Calculated properties

Experiment gives Sn (I41/amd) an electron–phonon coupling constant of 0.6 (by McMillan's formula, inverted McMillan formula from Tc and the Debye temperature).
Task: estimate the linear response in r2SCAN result for white tin (Sn) (mu star: 0.09).
Answer: λep (r2SCAN) 0.78